Simulation summary

According to PET-OMAD-S (machine-learned potential), LuMo5 (P4/mmm) (+0.5% uniaxial strain along [100]) has an atomic volume of 17 Å³/atom. According to PBEsol+D3, Cu3AsS4 (P-43m) (+1.6% biaxial strain in the (001) plane) has an atomic volume of 18 Å³/atom. Measurements on unstrained Cu3AsS4 (Pmn21) find a volume of 18.46 Å³/atom (diffraction). According to hybrid DFT (HSE06), ordered CaZn0.5Cd1.5GaAl (No. 5) has an atomic volume of 22 Å³/atom. At the hybrid DFT (HSE06) level, Ta2NbWRu2 (No. 65) (at p = 15 GPa) shows an atomic volume of 15 Å³/atom.